HgMgS2 (P-4m2) by HSE06 => wavenumber of the strongest Raman band above 50 cm⁻¹ at the HSE06 level 60 cm⁻¹, HSE06 Raman efficiency of the most intense line above 50 cm⁻¹ 1457.6 10⁻⁹ per cm and steradian, total Raman scattering efficiency above 50 cm⁻¹ (HSE06, LO modes excluded) 1740.6 10⁻⁹ per cm and steradian, strongest-peak-to-total Raman area ratio A_peak/A_total (HSE06) 84 %, frequency of the highest optical mode at Γ calculated with the HSE06 hybrid functional, neglecting LO–TO splitting 342 cm⁻¹
ZrCaN2 (R-3m) by HSE06 (remark: with a line 68% as strong at 441 cm⁻¹) => wavenumber of the strongest Raman band above 50 cm⁻¹ at the HSE06 level 625 cm⁻¹
magnesium hafnate (R-3) by HSE06 => wavenumber of the strongest Raman band above 50 cm⁻¹ at the HSE06 level 676 cm⁻¹, HSE06 Raman efficiency of the most intense line above 50 cm⁻¹ 42.1 10⁻⁹ per cm and steradian, total Raman scattering efficiency above 50 cm⁻¹ (HSE06, LO modes excluded) 130.3 10⁻⁹ per cm and steradian, strongest-peak-to-total Raman area ratio A_peak/A_total (HSE06) 32 %, frequency of the highest optical mode at Γ calculated with the HSE06 hybrid functional, neglecting LO–TO splitting 676 cm⁻¹
silicon diselenide (Fdd2) by HSE06 (remark: relaxed again to a c axis 20% longer than its try's) => wavenumber of the strongest Raman band above 50 cm⁻¹ at the HSE06 level 217 cm⁻¹, HSE06 Raman efficiency of the most intense line above 50 cm⁻¹ 835.5 10⁻⁹ per cm and steradian, total Raman scattering efficiency above 50 cm⁻¹ (HSE06, LO modes excluded) 1642.3 10⁻⁹ per cm and steradian, strongest-peak-to-total Raman area ratio A_peak/A_total (HSE06) 51 %, frequency of the highest optical mode at Γ calculated with the HSE06 hybrid functional, neglecting LO–TO splitting 502 cm⁻¹; vs measured: SiSe2 (bulk chain structure of edge-sharing tetrahedra, Ibam): highest zone-centre phonon = 515 cm⁻¹ (Raman)
AlGa7P8 (F-43m) by HSE06 => wavenumber of the strongest Raman band above 50 cm⁻¹ at the HSE06 level 361 cm⁻¹, HSE06 Raman efficiency of the most intense line above 50 cm⁻¹ 364.9 10⁻⁹ per cm and steradian, total Raman scattering efficiency above 50 cm⁻¹ (HSE06, LO modes excluded) 624.5 10⁻⁹ per cm and steradian, strongest-peak-to-total Raman area ratio A_peak/A_total (HSE06) 58 %, frequency of the highest optical mode at Γ calculated with the HSE06 hybrid functional, neglecting LO–TO splitting 437 cm⁻¹
Ga2SiTe (I-42d) by HSE06 => wavenumber of the strongest Raman band above 50 cm⁻¹ at the HSE06 level 336 cm⁻¹, HSE06 Raman efficiency of the most intense line above 50 cm⁻¹ 1992.6 10⁻⁹ per cm and steradian, total Raman scattering efficiency above 50 cm⁻¹ (HSE06, LO modes excluded) 5144.8 10⁻⁹ per cm and steradian, strongest-peak-to-total Raman area ratio A_peak/A_total (HSE06) 39 %, frequency of the highest optical mode at Γ calculated with the HSE06 hybrid functional, neglecting LO–TO splitting 410 cm⁻¹